Computed values

Within rVV10, an isolated sheet of Nb2S5 (Pmmn, no. 59) (2 ML) is found to have an ionization potential (IP) of 6.70 eV.
Measurements on O2Si (amorphous) find an ionisation energy of 9.4 eV. Within HSE06@PBE, a (100) slab of rutile-type O2Si (film thickness 4.2 Å) is found to have an ionization potential (IP) of 10.27 eV.
A (11-20) slab of C2TlV (R3m, no. 160) (film thickness 7.0 Å) was studied in DFT-PBE, where its ionization potential (IP) equals 3.75 eV.
A (11-20) slab of H3ISr2 (P-3m1, no. 164) (film thickness 4.2 Å) was studied in DFT-r2SCAN, where its ionization potential (IP) equals 4.79 eV.
An isolated sheet of Cl6RhTi (C2, no. 5) (2 ML) was studied in DFT (LDA), where its ionization potential (IP) equals 5.50 eV.
Experimentally, O3SrTi (cubic perovskite, Pm-3m) has an ionisation energy of 7.5 eV ((001) face, photoelectron spectroscopy). A (100) slab of antiferrodistortive O3SrTi (film thickness 11.0 Å) was studied in rev-vdW-DF2, where its ionization potential (IP) equals 6.48 eV.
A (110) slab of BrClLi2 (P4/mmm, no. 123) (film thickness 10.7 Å) was studied in PBE+D3(BJ), where its ionization potential (IP) equals 6.88 eV.
An isolated sheet of Ga2SeTe (P63mc, no. 186) (2 ML) was studied in SCAN (remark: doubtful), where its ionization potential (IP) equals 5.71 eV.
The (10-10) surface of wurtzite BP (P63mc) (16.6 Å film) was studied in DFT (LDA), where its ionization potential (IP) equals 5.12 eV.
Within DFT-PBEsol, a (110) slab of rock-salt PbSe (Fm-3m, no. 225) (film thickness 8.6 Å) is found to have an ionization potential (IP) of 4.67 eV.
Within DFT-r2SCAN, a (11-20) slab of C5Ge (P3m1, no. 156) (film thickness 8.3 Å) is found to have an ionization potential (IP) of 5.04 eV.
A (010) slab of AlAs3Ga2 (Cmc21, no. 36) (film thickness 10.4 Å) was studied in HSE06@PBE, where its ionization potential (IP) equals 5.40 eV.
The (11-20) surface of 2H-LiNbS2 (P63/mmc) (8.4 Å film) was studied in HSE06@PBE, where its ionization potential (IP) equals 4.17 eV.
Within DFT-r2SCAN, a (111) slab of Ca2H6Os (Fm-3m, no. 225) (film thickness 4.1 Å) is found to have an ionization potential (IP) of 3.83 eV.
A (11-20) slab of GaInN2 (P3m1, no. 156) (film thickness 8.4 Å) was studied in HSE06@PBE, where its ionization potential (IP) equals 6.14 eV.
A sheet of WMoS3Se was studied in DFT-r2SCAN (remark: doubtful), where its ionization potential (IP) equals 6.05 eV.
Within DFT-PBE, a (11-20) slab of Al3AsN2 (P3m1, no. 156) (film thickness 8.2 Å) is found to have an ionization potential (IP) of 4.01 eV.
A (001) slab of O5Sn2Zn (Cmcm, no. 63) (film thickness 5.1 Å) was studied in DFT-PBE, where its ionization potential (IP) equals 6.02 eV.
An isolated sheet of CdCl2 (R-3m, no. 166) (1 ML) was studied in DFT-r2SCAN, where its ionization potential (IP) equals 8.35 eV.
Within DFT-PBEsol, an isolated sheet of HfS2 is found to have an ionization potential (IP) of 6.31 eV.
A (010) slab of AlAs2B3P2 (Cm, no. 8) (film thickness 3.4 Å) was studied in DFT-PBE, where its ionization potential (IP) equals 5.47 eV.
A (111) slab of antifluorite K2Se (film thickness 17.2 Å) was studied in HSE06@PBE, where its ionization potential (IP) equals 4.02 eV.
A (11-20) slab of AlGaInP3 (P3m1, no. 156) (film thickness 8.0 Å) was studied in DFT (LDA), where its ionization potential (IP) equals 5.55 eV.
Within optB88-vdW, a sheet of SnSSe (P3m1) (3 layers) (remark: doubtful) is found to have an ionization potential (IP) of 6.57 eV.
Within PBE+D3(BJ), an isolated sheet of GaInSe2 (P3m1, no. 156) (2 ML) (remark: doubtful) is found to have an ionization potential (IP) of 5.37 eV.
Within PBE+D3(BJ), a (110) surface slab of HgNa2O2 (approximately 7 Å thick, with Cu on the outermost Hg sites) is found to have an ionization potential (IP) of 4.34 eV.
Within rev-vdW-DF2, a (11-20) slab of BInP2 (R3m, no. 160) (film thickness 7.4 Å) is found to have an ionization potential (IP) of 5.19 eV.
A (100) slab of AlAs5Ga4 (I-4, no. 82) (film thickness 13.5 Å) was studied in DFT-PBE, where its ionization potential (IP) equals 4.51 eV.
Within HSE06@PBE, an isolated sheet of Mo2S3Te (remark: doubtful) is found to have an ionization potential (IP) of 6.15 eV.
The (11-20) surface of InGaAsSb (R3m) (8.8 Å film) was studied in LAK, where its ionization potential (IP) equals 4.97 eV.
Within PBEsol+D3(BJ), an isolated sheet of rhombohedral Bi2Se3 (1 ML) is found to have an ionization potential (IP) of 5.77 eV.
The (11-20) surface of GaAl2PAs2 (P3m1) (4.0 Å film) was studied in DFT-r2SCAN, where its ionization potential (IP) equals 5.87 eV.